Computed values

compound, symmetry, functional, remark, result, measured
VNiRhIr, "Pmmm, no. 47", DFT-r2SCAN, -, ΔH_f -0.4 eV per atom, -
Np3CmO8, "P-1, no. 2", r2SCAN+U, -, first-neighbor distance r(Np–O) 2.11 Å; shortest Cm–O bond length 2.39 Å, -
La6PTe5, "C2/m, no. 12", r2SCAN+rVV10, -, ΔH_f -1.9 eV per atom, -
TiMo15, "Cmmm, no. 65", DFT-r2SCAN, -, main component V_zz of the EFG tensor at Ti -0.34 ×10²¹ V/m²; titanium electric field gradient (EFG) asymmetry parameter 0.20; absolute value of eQV_zz/h at the titanium nucleus 2.00 MHz; highest ν_NQR(Ti) 0.427 MHz, -
GeAsSe, "Pnna, no. 52", r2SCAN+rVV10, -, mean net atomic charge of Ge from Bader analysis 0.71 e; mean net atomic charge of As from Bader analysis -0.15 e; mean net atomic charge of Se from Bader analysis -0.55 e, -
RbAuCl2, P63/mmc, r2SCAN+rVV10, -, energy above hull (E_hull) 137 meV atom⁻¹; cohesion energy 3.04 eV per atom; mass density 3.56 g/cc; ΔE_f with SOC -1.204 eV per atom, -
K5NpS6, "C2/m, no. 12", DFT-HSE06, -, calculated electronic band gap 1.8 eV, -
V3CoRh2, Cmmm, DFT-r2SCAN, -, K_0 212 GPa, -
K2Mg2Nb4O13, "C2/m, no. 12", DFT-r2SCAN, -, "calculated smallest direct band-gap energy E_g,dir 3.67 eV", -
Cu2Br3F, "C2/m, no. 12", r2SCAN+U+rVV10, -, first-neighbor distance r(Cu–F) 2.04 Å; first-neighbor distance r(Cu–Br) 2.39 Å, -
Na2SrMgBi2, Pmc21, r2SCAN with spin–orbit coupling, -, valence-band spin splitting 23 meV; energy separation of the spin-split conduction bands 52 meV; coefficient α of the linear-in-k spin splitting in the conduction band 2.9 eV Å, -
plumbous oxide, "P2_12_12_1, no. 19", DFT-r2SCAN, -, hole mass along the b-axis 1.1 m0; hole mass parallel to the c-axis 1.5 m0; hole eff. mass (a direction) 2.2 m0, -
KCoNpCl6, "P312, no. 149", r2SCAN+U+rVV10, -, electron density-of-states effective mass 15 m0; electron effective density of states (Nc) at 300 K 1.4e+21 per cm³; energy of the next same-spin conduction band above the lowest conduction band 0.54 eV; hole effective mass m_h* 34 m0; valence-band density-of-states effective mass 13 m0; N_v at 300 K 1.2e+21 per cm³, -
titanium digermanide, "P6_222, no. 180", DFT-r2SCAN, -, mean atomic volume 16 Å³ per atom, TiGe2 (Fddd): volume 15.97 Å³/atom (diffraction)
Cs2GdTmS4, "P-3m1, no. 164", r2SCAN+rVV10, -, first-neighbor distance r(Tm–S) 2.74 Å; first-neighbor distance r(Gd–S) 2.78 Å; first-neighbor distance r(Cs–S) 3.45 Å, -
CaGaB3O7, "Cmme, no. 67", DFT-r2SCAN, -, absolute value of eQV_zz/h at the gallium nucleus 38.7 MHz; highest ν_NQR(Ga) 20.9 MHz, -
Rb6I2Br3, "C2/m, no. 12", r2SCAN+rVV10, -, average volume of rubidium atoms by Bader partitioning 33.8 Å³; average volume of iodine atoms by Bader partitioning 65.0 Å³; average volume of bromine atoms by Bader partitioning 51.3 Å³, -
KNa2MnS4, I-42m, r2SCAN+rVV10, -, first-neighbor distance r(Mn–S) 2.11 Å; first-neighbor distance r(Na–S) 2.72 Å; first-neighbor distance r(K–S) 3.31 Å, -
Y2BiTeO8, "Cmmm, no. 65", DFT-r2SCAN, -, main component V_zz of the EFG tensor at Y -4.38 ×10²¹ V/m²; yttrium electric field gradient (EFG) asymmetry parameter 0.34; main component V_zz of the EFG tensor at Bi -46.9 ×10²¹ V/m²; bismuth electric field gradient (EFG) asymmetry parameter 0.75; absolute value of eQV_zz/h at the bismuth nucleus 479 MHz; highest ν_NQR(Bi) 76.1 MHz, -
Y2Fe3Rh, "P6_3/mmc, no. 194", DFT-r2SCAN, -, occupation n_4d per Y atom 2.3; mean energy of the filled yttrium 4d states measured from the Fermi level -2.07 eV; occupation n_3d per Fe atom 6.7; mean energy of the filled iron 3d states measured from the Fermi level -2.59 eV; occupation n_4d per Rh atom 8.4; mean energy of the filled rhodium 4d states measured from the Fermi level -2.73 eV, -
TiAuZn, "P6_3/mmc, no. 194", DFT-r2SCAN, -, DOS at the Fermi level 0.52 per eV per atom, -
GaAl3, "Pmmm, no. 47", DFT-r2SCAN, "metallic, and in good metals electrons carry most of the heat", ratio of bulk modulus to shear modulus 3.34; v_l 5.49 km/s; shear sound velocity 2.54 km/s; Debye sound velocity v_D 2.86 km/s; Debye temperature (Θ_D) 336 K; minimum lattice contribution to the thermal conductivity 0.92 W m⁻¹ K⁻¹, -
La2InBi, "Cmcm, no. 63", r2SCAN+rVV10, "metallic, and in good metals electrons carry most of the heat", ratio of bulk modulus to shear modulus 1.91; v_l 3.45 km/s; shear sound velocity 1.92 km/s; Debye sound velocity v_D 2.14 km/s; Debye temperature (Θ_D) 194 K; minimum lattice contribution to the thermal conductivity 0.38 W m⁻¹ K⁻¹, -
Sc2Rh3Sn, P-3m1, DFT-r2SCAN, -, first-neighbor distance r(Sc–Rh) 2.73 Å; first-neighbor distance r(Rh–Sn) 2.77 Å, -